C5H5Br2N (Pca21): calculated and measured properties

Volume. Measurements give 13.58 Å³/atom (297 K, diffraction) and 13.59 Å³/atom (293 K, diffraction). Calculations give 12.84 Å³/atom with vdW-DF3-opt2, 13.03 Å³/atom with rVV10, 13.06 Å³/atom with HSE06+D3(BJ), 12.91 Å³/atom with r2SCAN+rVV10, 13.05 Å³/atom with r2SCAN+D3(BJ) and 12.93 Å³/atom with optB86b-vdW.